Al$_{4}$P$_{3}$As [Cm, no. 8], (010) slab, 9.8 Å film / rSCAN (remark: doubtful: it includes the strain energy of another functional's geometry) / surface energy σ: 1.0 J/m2
MoN [P6$_{3}$/mmc, no. 194], (11-20) slab, 7.0 Å film / PET-OMat-S (machine-learned potential) / surface energy σ: 2.1 J/m2
MnP [Pnma, no. 62], (001) slab, 8.7 Å film / r2SCAN (remark: doubtful: it includes the strain energy of another functional's geometry) / surface energy σ: 2.4 J/m2
NiKS$_{2}$ [C2/c, no. 15], (001) slab, 5.1 Å film / MACE-MPA-0 (machine-learned potential) / surface energy σ: 0.3 J/m2
Bi$_{2}$Pt [I4/mmm, no. 139], (100) slab, 5.1 Å film / PBEsol / surface energy σ: 0.8 J/m2
NbTaC$_{2}$ [P-6m2, no. 187], (11-20) slab, 7.4 Å film / PBEsol / surface energy σ: 2.5 J/m2
GaInAsBi [P3m1, no. 156], (11-20) slab, 4.3 Å film / LDA / surface energy σ: 0.4 J/m2
YLaO$_{3}$ [P2$_{1}$/m, no. 11], (010) slab, 7.5 Å film / vdW-DF-C09 / surface energy σ: 1.5 J/m2
Ta$_{2}$O$_{5}$ [Cmmm, no. 65], (010) slab, 19.5 Å film / PW91 (remark: doubtful: it includes the strain energy of another functional's geometry) / surface energy σ: 0.6 J/m2
MgTaNbO6 [P42nm], (100) surface, 9.5 Å film / PBEsol (remark: doubtful: it includes the strain energy of another functional's geometry) / surface energy σ: 1.2 J/m2
LiSi$_{2}$N$_{3}$ [Cmc2$_{1}$, no. 36], (110) slab, 13.8 Å film / PBEsol (remark: doubtful: it includes the strain energy of another functional's geometry) / surface energy σ: 1.8 J/m2
Li2MnO2 [P-3m1], (0001) surface, 5.2 Å film / rigid-ion Morse (force field) / surface energy σ: 0.7 J/m2
Zn$_{2}$CaSb$_{2}$ [P-3m1, no. 164], (11-20) slab, 4.4 Å film / MACE-MPA-0 (machine-learned potential) / surface energy σ: 0.4 J/m2
HfO$_{2}$ [P4$_{2}$/nmc, no. 137], (100) slab, 16.2 Å film / PW91 (remark: doubtful: it includes the strain energy of another functional's geometry) / surface energy σ: 1.5 J/m2
CrB$_{4}$ [Immm, no. 71], (110) slab, 4.8 Å film / LDA (remark: doubtful) / surface energy σ: 2.9 J/m2
Sn$_{2}$NiPtZr$_{2}$ [R3m, no. 160], (11-20) slab, 4.4 Å film / MACE-MPA-0 (machine-learned potential) / surface energy σ: 1.5 J/m2
AlGaN$_{2}$ [P3m1, no. 156], (11-20) slab, 4.8 Å film / PBEsol (remark: doubtful: it includes the strain energy of another functional's geometry) / surface energy σ: 2.2 J/m2
NiCoGeSi [Pmm2, no. 25], (110) slab, 4.4 Å film / PET-OMat-S (machine-learned potential) / surface energy σ: 0.9 J/m2
orthorhombic PtSi [Pnma], (001) surface, 8.9 Å film / RPBE (remark: doubtful: it includes the strain energy of another functional's geometry) / surface energy σ: 1.3 J/m2
3C-Ag, (001) slab, 8.3 Å film / PBE / surface energy σ: 0.8 J/m2 [lab value: Ag (Fm-3m): mean surface energy 1.14 J/m² (crystal-vapour)]
CrPAs [C2/m, no. 12], (100) slab, 14.6 Å film / PBEsol (remark: doubtful) / surface energy σ: 1.5 J/m2
zincite (ZnO), (10-10) slab, 5.7 Å film / PBEsol (remark: doubtful: it includes the strain energy of another functional's geometry) / surface energy σ: 0.9 J/m2
fergusonite YNbO4 [C2/c], (010) surface, 5.5 Å film / PET-OMAD-S+D3(BJ) (machine-learned potential) / surface energy σ: 1.6 J/m2
VCoCu [I4mm], (100) surface, 4.5 Å film / MACE-MPA-0 (machine-learned potential) / surface energy σ: 2.3 J/m2
nickeline (NiAs) [P63/mmc], (11-20) surface, 3.6 Å film / PBE (remark: doubtful: it includes the strain energy of another functional's geometry) / surface energy σ: 0.6 J/m2
HfSnGe$_{2}$ [R3m, no. 160], (11-20) slab, 6.5 Å film / PBE (remark: doubtful: the cells may differ in a second way, such as a distortion that only some of them made, so their differences needn't come from the stated change) / surface energy σ: 0.3 J/m2
SnS$_{2}$ [Fd-3m, no. 227], (001) slab, 10.6 Å film / PW91 (remark: doubtful: it includes the strain energy of another functional's geometry) / surface energy σ: 0.3 J/m2
NbAs [I41md], (110) surface, 4.9 Å film / PBE (remark: doubtful: it includes the strain energy of another functional's geometry) / surface energy σ: 1.4 J/m2
Ga$_{2}$InAs$_{3}$ [Imm2, no. 44], (100) slab, 4.1 Å film / LDA / surface energy σ: 0.6 J/m2
MnP-type NiSi [Pnma, no. 62], (001) slab, 5.5 Å film / revPBE (remark: doubtful: it includes the strain energy of another functional's geometry) / surface energy σ: 1.8 J/m2
Pt [Fm-3m], (110) surface, 7.0 Å film / LDA (remark: doubtful: it includes the strain energy of another functional's geometry) / surface energy σ: 2.4 J/m2 [lab value: Pt (Fm-3m): mean surface energy 2.49 J/m² (by extrapolating the liquid's surface tension to 0 K)]
Zr2VN3 [P-3m1], (10-10) surface, 10.9 Å film / PET-OMat-S (machine-learned potential) / surface energy σ: 2.1 J/m2